DFT results

- orthorhombic Mo4WNb (Cmm2): SevenNet-l3i5 (machine-learned potential) lowest zone-center optical phonon frequency (negative if imaginary) 41.81 cm-1
- orthorhombic In2WSbO8 (Cmmm): PBEsol volume per atom 12.4 Å³/atom
- rhombohedral ordered Sn0.5Ge2.5Nb2 (R3m): r2SCAN D_calc 7.321 g/cm³, mean NN distance 2.690 angstrom, unit cell dimension a 4.333 angstrom, lattice parameter c 35.72 angstrom, average Nb-site bond length (4 nearest neighbors) 2.691 angstrom
- hexagonal Pt3Nb (P63/mmc), on the lattice of NbIr3: r2SCAN ρ(300 K) 40.4 μΩ-cm
- orthorhombic PdRhYLa (Amm2): PET-OMat-S (machine-learned potential) Hill shear modulus 22.00 GPa, Young's modulus E in the Hill approximation 60.26 GPa, Poisson's ratio (Voigt–Reuss–Hill average) 0.369, v_L (polycrystal) 3.694 km/s, transverse elastic wave velocity in the polycrystal 1.681 km/s, Debye temperature from elastic wave velocities 197.5 K
- trigonal Zn3Hg3Mg2Te8 (P3m1): HSE06 volume per atom 32.6 Å³/atom
- trigonal Hf3S2Se3Te (P3m1): r2SCAN+rVV10 volume per atom 25.1 Å³/atom
- trigonal IrSF (P3m1), at 2 GPa: rVV10 volume per atom 15.3 Å³/atom
- orthorhombic NiB (Pnma): PBEsol volume per atom 7.9 Å³/atom; vs experiment: NiB (Cmcm): volume = 8.02 Å³/atom (diffraction)
- rhombohedral ordered InSe0.75S0.25 (R3m), -0.5% uniaxial strain along [11-20]: MACE-MPA-0+D3(BJ) (machine-learned potential) lowest zone-center optical phonon frequency (negative if imaginary) 17.06 cm-1
- tetragonal NbRb2SeCl5 (I4mm), at 6 GPa: optB88-vdW calculated minimum direct band gap 1.072 eV
- hexagonal AlReB4 (P6/mmm): HSE06 (remark: without LO-TO splitting) highest Γ-point phonon frequency 917 cm-1